DFT results

DFT (PBE) run on Ca₂Hg₃Ge [R3̄m] finished: formation energy = -0.30 eV per atom
optB88-vdW run on rock-salt InN finished: volume = 13.0 Å³ per atom; vs experimental value: InN (P63mc): volume 15.39 Å³/atom (diffraction)